DFT (PBEsol) run on pyrochlore La2Hf2O7 (Fd-3m) finished: atomic volume = 14.0 Å³ per atom
r2SCAN+U run on monoclinic Mg3FeO4 (C2/m) finished: atomic volume = 9.6 Å³ per atom
r2SCAN+rVV10 run on tetragonal HgGa4As4S (I-4) finished: atomic volume = 23.0 Å³ per atom
r2SCAN meta-GGA run on rhombohedral Pd4Zn3 (R-3) finished: atomic volume = 14.1 Å³ per atom
r2SCAN+rVV10 run on corundum-type Mg4Ta2O9 (P-3c1) finished: atomic volume = 10.7 Å³ per atom [expt.: volume = 10.82 Å³/atom (diffraction)]
r2SCAN+U run on Nd2NiMnO6 (P21/c) finished: atomic volume = 11.4 Å³ per atom
r2SCAN+rVV10 run on orthorhombic CdZn2Te3 (Imm2) finished: atomic volume = 30.1 Å³ per atom
r2SCAN+rVV10 run on Li2P2S6 (P21/c) finished: atomic volume = 20.4 Å³ per atom [expt.: Li2P2S6 (C2/m): volume = 20.67 Å³/atom (diffraction)]
rev-vdW-DF2 run on monoclinic YCCl (C2/m) finished: atomic volume = 19.6 Å³ per atom
r2SCAN meta-GGA run on tetragonal Tm2Ru (I4/mcm) finished: atomic volume = 22.8 Å³ per atom
DFT (PBEsol) run on hexagonal Sc10As3Te3 (P-62m) finished: atomic volume = 20.3 Å³ per atom
HSEsol run on trigonal Bi4MgTe7 (P-3m1) finished: atomic volume = 32.5 Å³ per atom
r2SCAN meta-GGA run on rhombohedral ScGa(BO3)2 (R-3) finished: atomic volume = 9.3 Å³ per atom
r2SCAN meta-GGA run on hexagonal Ba3SrNb2O9 (P6_3/m) finished: atomic volume = 16.5 Å³ per atom [expt.: volume = 16.36 Å³/atom (diffraction)]
r2SCAN meta-GGA run on monoclinic Ti6C2N (C2/m) finished: atomic volume = 12.9 Å³ per atom
r2SCAN+U run on Mg4VO5 (R-3m) finished: atomic volume = 9.4 Å³ per atom
r2SCAN+D4 run on triclinic Ge2Te3 (P1) finished: atomic volume = 36.0 Å³ per atom
r2SCANh run on monoclinic CuNbO3 (C2/m) finished: atomic volume = 13.7 Å³ per atom [expt.: volume = 13.54 Å³/atom (diffraction)]
HSE06 hybrid DFT run on double perovskite Ba2MgTeO6 finished: atomic volume = 13.4 Å³ per atom
r2SCAN+rVV10 run on monoclinic Y2GeTe4 (C2/m) finished: atomic volume = 32.6 Å³ per atom
HSE06 hybrid DFT run on monoclinic Mg2NbN3 (C2/m) finished: atomic volume = 10.3 Å³ per atom
r2SCAN meta-GGA run on LaTiO2N (I212121) finished: atomic volume = 12.3 Å³ per atom
r2SCAN meta-GGA run on orthorhombic Sc5Pt4Ge6 (Immm) finished: atomic volume = 17.5 Å³ per atom
r2SCAN meta-GGA run on monoclinic Ba2Zn3Si (Cm) finished: atomic volume = 26.0 Å³ per atom
r2SCAN+rVV10 run on Ca3ZnO (R-3c) finished: atomic volume = 21.9 Å³ per atom
r2SCAN meta-GGA run on monoclinic Ba3Al10TiO20 (C2/m) finished: atomic volume = 12.4 Å³ per atom
optB86b-vdW run on tetragonal Hf2NbTe2 (I4/mmm) finished: atomic volume = 23.8 Å³ per atom
r2SCAN+rVV10 run on orthorhombic Y2SiP (Cmcm) finished: atomic volume = 22.3 Å³ per atom
r2SCAN meta-GGA run on orthorhombic Ca3Pd4Ge4 (Immm) finished: atomic volume = 20.4 Å³ per atom
r2SCAN meta-GGA run on Ho2Ir2Si (Immm) finished: atomic volume = 19.3 Å³ per atom
r2SCAN meta-GGA run on tetragonal Sc4MgZn5 (P4/mmm) finished: atomic volume = 18.2 Å³ per atom
r2SCAN meta-GGA run on hexagonal BaMg3Zn2 (P6/mmm) finished: atomic volume = 25.2 Å³ per atom